{"compound": "BiScO4", "space_group": "Cmmm", "system": "start: r²SCAN", "method": "G₀W₀@r2SCAN", "least direct gap by G0W0 from r2SCAN [eV]": 1.93, "excess of the least direct gap over the band gap by G0W0 from r2SCAN [eV]": 0.00}
{"compound": "monoclinic YScO₂(O₂)", "space_group": "Cm, no. 8", "method": "r²SCAN", "calculated band gap [eV]": 4.10}
{"compound": "cubic ThIrSb", "space_group": "F4̄3m, no. 216", "method": "HSE06", "calculated band gap [eV]": 1.07}
{"compound": "monoclinic Tl₂Pb₂Zr₂TaNbO₁₂", "space_group": "Pm, no. 6", "system": "(012) face", "method": "r²SCAN", "surface energy [J/m²]": 0.90}
{"compound": "tetragonal Nb₄CoNi", "space_group": "P4/mcc, no. 124", "method": "r²SCAN", "energy of formation [eV per atom]": -0.13}
{"compound": "CoNiGe4", "space_group": "P4/mmm", "method": "r²SCAN", "calculated band gap [eV]": 0.00}
{"compound": "monoclinic titanium monoxide", "measured": "TiO (cubic NaCl type, Fm-3m): thermal conductivity 11 W/(m K)", "method": "Boltzmann equation in r2SCAN+U", "remark": "without scattering by electrons or spins", "ratio of the best direction's lattice thermal conductivity to the worst's at 300 K by the Boltzmann equation in r2SCAN+U": 1.23, "lattice thermal conductivity in its worst direction at 300 K by the Boltzmann equation in r2SCAN+U [W/(m K)]": 18.60, "mean lattice thermal conductivity in r2SCAN+U at 300 K [W/(m K)]": 21.14}
{"compound": "tetragonal hafnium oxysulfide", "space_group": "P4/nmm, no. 129", "system": "wavelength: 193", "method": "HSE06 with independent particles", "absorption coefficient at 193 nm on HSE06's bands [per μm]": 133.43, "electronic permittivity by independent particles on HSE06's bands": 7.41}
{"compound": "In6S7", "space_group": "P21/m", "method": "HSE06", "mobility of holes along the channel [cm²/(V s)]": 43.5, "rate at which polar phonons scatter the channel's holes [per ps]": 128.3}
{"compound": "hexagonal BeNb₂O₄", "space_group": "P6₃/mmc, no. 194", "system": "temperature: 300", "method": "Boltzmann equation in PET-MAD, on a structure that the potential relaxed and DFT didn't", "share of the lattice thermal conductivity that is tunnelling between modes at 300 K by the Boltzmann equation in a learned potential [%]": 2.78, "share of the heat-carrying phonons' scattering that is by four-phonon collisions at 300 K by the Boltzmann equation in a learned potential [%]": 4.0, "free path beyond which half of the heat is carried at 300 K by the Boltzmann equation in a learned potential [nm]": 57.0, "lattice thermal conductivity along a at 300 K by the Boltzmann equation in a learned potential [W/(m K)]": 20.19, "lattice thermal conductivity along b at 300 K by the Boltzmann equation in a learned potential [W/(m K)]": 20.19, "lattice thermal conductivity along c at 300 K by the Boltzmann equation in a learned potential [W/(m K)]": 13.47}
{"compound": "monoclinic yttrium tritelluride", "space_group": "P2₁/m, no. 11", "system": "wavelength: 795, thickness: 10", "method": "r2SCAN+rVV10", "least plasma energy over polarisations [eV]": 1.02, "ratio of the second-greatest to the greatest of the three principal plasma energies": 0.42, "reflectance at 795 nm [%]": 38, "plasmonic quality −ε1/ε2 at 795 nm": 0.00, "lightness L*": 60, "redness a*": -1}
{"compound": "monoclinic Be₂Sn₂AsP₃", "space_group": "C2, no. 5", "method": "r²SCAN", "lattice thermal conductivity in its best direction at 300 K by the Boltzmann equation in r2SCAN [W/(m K)]": 29.60}
{"compound": "trigonal PbLa₄Ti₄O₁₅", "space_group": "P3̄c1, no. 165", "method": "PBEsol", "energy of formation [eV per atom]": -3.21}
{"compound": "orthorhombic CaAlO(BO₃)", "space_group": "Ccc2, no. 37", "method": "r2SCAN, harmonic", "lowest optical phonon at Γ (negative if imaginary) by r2SCAN [cm⁻¹]": 83, "highest phonon at Γ without the LO shift by r2SCAN [cm⁻¹]": 1383, "lowest phonon among the waves that double the cell (negative if imaginary) by r2SCAN [cm⁻¹]": 45, "most imaginary phonon (negative, or 0 if there is none) by r2SCAN [cm⁻¹]": 0, "top of the phonon spectrum by r2SCAN [cm⁻¹]": 1398, "mean phonon frequency by r2SCAN [cm⁻¹]": 516}
{"compound": "Tb2Ni6InAl9", "space_group": "P6/mmm", "method": "PBEsol", "resistivity at 300 K of a square wire 8 nm wide [μΩ cm]": 13.1}
{"compound": "monoclinic ZnBe₃Br₈", "space_group": "Cc, no. 9", "system": "temperature: 300", "method": "Boltzmann equation in PET-MAD, on a structure that the potential relaxed and DFT didn't", "share of the lattice thermal conductivity that is tunnelling between modes at 300 K by the Boltzmann equation in a learned potential [%]": 15.00, "share of the heat-carrying phonons' scattering that is by four-phonon collisions at 300 K by the Boltzmann equation in a learned potential [%]": 28.0, "free path beyond which half of the heat is carried at 300 K by the Boltzmann equation in a learned potential [nm]": 22.5, "lattice thermal conductivity along a at 300 K by the Boltzmann equation in a learned potential [W/(m K)]": 0.37, "lattice thermal conductivity along b at 300 K by the Boltzmann equation in a learned potential [W/(m K)]": 0.34, "lattice thermal conductivity along c at 300 K by the Boltzmann equation in a learned potential [W/(m K)]": 0.41}
{"compound": "La4Ti3O12", "space_group": "R-3", "measured": "volume 12.33 Å³/atom (diffraction)", "method": "PBEsol", "volume [Å³ per atom]": 12.1}
{"compound": "orthorhombic ordered SnTe₀.₅S₀.₅", "space_group": "Pmn2₁, no. 31", "system": "temperature: 300", "method": "r2SCAN+rVV10", "lattice thermal conductivity in its best direction at 300 K by the Boltzmann equation in r2SCAN [W/(m K)]": 2.15, "mean lattice thermal conductivity with one isotope of each element at 300 K by the Boltzmann equation in r2SCAN [W/(m K)]": 1.22, "share of the heat-carrying phonons' scattering that is by four-phonon collisions at 300 K by the Boltzmann equation in r2SCAN [%]": 14.3, "free path beyond which half of the heat is carried at 300 K by the Boltzmann equation in r2SCAN [nm]": 8.1, "lattice thermal conductivity along a at 300 K by the Boltzmann equation in r2SCAN [W/(m K)]": 2.15, "lattice thermal conductivity along b at 300 K by the Boltzmann equation in r2SCAN [W/(m K)]": 0.42}
{"compound": "tetragonal Li₅AgIn₄Al₂Te₁₂", "space_group": "I4̄, no. 82", "system": "gap: HSE06, wavelength: 248, period: 100, width: 27, height: 150", "method": "r2SCAN with the gap of HSE06, with independent particles", "film's refractive index n at 248 nm": 2.80, "film's extinction coefficient k at 248 nm": 1.56}
{"compound": "tetragonal MgSb₂", "space_group": "I4₁22, no. 98", "system": "temperature: 300", "method": "r2SCAN+rVV10", "lattice thermal conductivity in its best direction at 300 K by the Boltzmann equation in r2SCAN [W/(m K)]": 4.25, "mean lattice thermal conductivity with one isotope of each element at 300 K by the Boltzmann equation in r2SCAN [W/(m K)]": 3.52, "share of the heat-carrying phonons' scattering that is by four-phonon collisions at 300 K by the Boltzmann equation in r2SCAN [%]": 11.0, "free path beyond which half of the heat is carried at 300 K by the Boltzmann equation in r2SCAN [nm]": 53.0, "lattice thermal conductivity along a at 300 K by the Boltzmann equation in r2SCAN [W/(m K)]": 3.10, "lattice thermal conductivity along b at 300 K by the Boltzmann equation in r2SCAN [W/(m K)]": 3.10}
{"compound": "tetragonal Si₇Se₂", "space_group": "I4̄m2, no. 119", "method": "r2SCAN+rVV10", "calculated least direct gap [eV]": 0.34}
{"compound": "MnV4O10", "space_group": "C2", "method": "r2SCANh", "calculated band gap [eV]": 1.31}
{"compound": "monoclinic YbRu₂Ir₂Sb₁₂", "space_group": "C2/m, no. 12", "method": "r²SCAN", "energy of formation [eV per atom]": -0.42}
{"compound": "monoclinic GaAlSe₃", "space_group": "Cc, no. 9", "method": "r2SCAN+rVV10", "volume [Å³ per atom]": 24.8}